Calculated properties

According to r²SCAN, Ge₂SnSiO₈ (space group Pmmm) (remark: doubtful: it includes the strain energy of another functional's geometry) has an enthalpy of formation of -2.04 eV/atom.
At the GGA-PBE level, Sc₈AlInN₁₀ (space group P4/m) (remark: doubtful: it includes the strain energy of another functional's geometry) shows an enthalpy of formation of -1.78 eV/atom.
At the optB86b-vdW level, portlandite (CaH₂O₂) (remark: doubtful: it includes the strain energy of another functional's geometry) shows an enthalpy of formation of -2.01 eV/atom. When it is measured, the formation enthalpy is -986.1 kJ/mol (298.15 K, assessed experimental reference value).
At the DFT-LDA level, Ga4SSe3 (space group Cm) (remark: doubtful: it includes the strain energy of another functional's geometry) shows an enthalpy of formation of -0.59 eV/atom.
According to GGA-PBEsol, Ni₈Ag₂Cu₂Sn₃Sb (space group I4/mmm) has an enthalpy of formation of -0.13 eV/atom.
At the DFT-LDA level, a sheet of α-PbO (space group P4/nmm) (1 layer) shows an enthalpy of formation of -1.16 eV/atom.
At the SevenNet-l3i5 (machine-learned potential) level, TaSiC2 (space group P63mc) shows an enthalpy of formation of -0.01 eV/atom.
According to MACE-MPA-0 (machine-learned potential), WSiGe (space group Pmmn) has an enthalpy of formation of -0.15 eV/atom.
At the PET-OMat-S (machine-learned potential) level, WMo₃N₄ (space group P6̄m2) shows an enthalpy of formation of -0.46 eV/atom.
According to PET-OMAD-S (machine-learned potential), Re₂B (space group I4/mcm) has an enthalpy of formation of -0.18 eV/atom.
According to GGA-PBE, Si₄Ge₃C (space group P4̄3m) (remark: doubtful: it includes the strain energy of another functional's geometry) has an enthalpy of formation of 0.22 eV/atom.
At the PET-OMat-S+D3(BJ) (machine-learned potential) level, Zn₃CdCl₈ (space group R3̄m) shows an enthalpy of formation of -1.33 eV/atom.
At the rev-vdW-DF2 level, In₂SnPb (space group I4̄2d) (remark: doubtful: it includes the strain energy of another functional's geometry) shows an enthalpy of formation of 0.10 eV/atom.
At the PET-OMAD-S (machine-learned potential) level, NbWSn₂S₈ (space group Cm) (remark: doubtful: it includes the strain energy of another functional's geometry) shows an enthalpy of formation of -0.45 eV/atom.
At the GGA-PBEsol level, Hf₅TiC₆ (space group C2/m) shows an enthalpy of formation of -0.98 eV/atom.
According to GGA-PBEsol, ZrTiSi₄ (space group F222) has an enthalpy of formation of -0.63 eV/atom.
According to r²SCAN, sodium antimonite (NaSbO₂) (space group C2/c) (remark: doubtful: it includes the strain energy of another functional's geometry) has an enthalpy of formation of -1.67 eV/atom.
At the PET-OMat-S (machine-learned potential) level, PtNiZn₂ (space group Pmmm) shows an enthalpy of formation of -0.40 eV/atom.
According to PET-OMat-S (machine-learned potential), NbWMo2S8 (space group Cm) (remark: doubtful: it includes the strain energy of another functional's geometry) has an enthalpy of formation of -0.88 eV/atom.
At the GGA-PBE level, Ga₄In₄As₃PSb₄ (space group P3m1) shows an enthalpy of formation of -0.19 eV/atom.
At the PET-OMat-S (machine-learned potential) level, CoAg₂Sn₂ (space group P6̄m2) shows an enthalpy of formation of 0.01 eV/atom.
At the r²SCAN level, InGaAl2Sb4 (space group Pm) (remark: doubtful: it includes the strain energy of another functional's geometry) shows an enthalpy of formation of -0.24 eV/atom.
According to GGA-PBEsol, ilmenite-type zinc metatitanate has an enthalpy of formation of -2.49 eV/atom. Measurements on ZnTiO3 (R-3) find a formation enthalpy of -309.1 kcal/mol (298 K).
According to MACE-MPA-0 (machine-learned potential), ZrMo₂N₃ (space group Cmc2₁) has an enthalpy of formation of -0.69 eV/atom.
According to GGA-PBEsol, Ca2Y2CAs2 (space group P-6m2) has an enthalpy of formation of -0.63 eV/atom.
According to PET-OMat-S (machine-learned potential), Ta2RuCo (space group P4/mmm) (remark: not the ground state) has an enthalpy of formation of -0.21 eV/atom.
At the PET-MAD-S 1.6 (machine-learned potential) level, BeCdHgSe₃ (space group P3m1) shows an enthalpy of formation of -0.55 eV/atom.
According to GGA-PBE, nickel monosilicide (NiSi) (space group Pmmn) (remark: doubtful: it includes the strain energy of another functional's geometry) has an enthalpy of formation of -0.44 eV/atom. As measured, NiSi (Pnma) has a formation enthalpy of -86.3 kJ/mol.
At the revTPSS level, Ni₈GeSi₃ (space group Pm) (remark: doubtful: it includes the strain energy of another functional's geometry) shows an enthalpy of formation of -0.56 eV/atom.
At the GGA-PBEsol level, HfSn₃Ge₂Si₂O₁₆ (space group C2) shows an enthalpy of formation of -2.20 eV/atom.
According to DFT-LDA, CoNiGeSi (space group P21/m) (remark: doubtful: it includes the strain energy of another functional's geometry) has an enthalpy of formation of -0.51 eV/atom.
According to revPBE, GaAlO₃ (space group R3̄) (remark: doubtful: it includes the strain energy of another functional's geometry) has an enthalpy of formation of -2.23 eV/atom.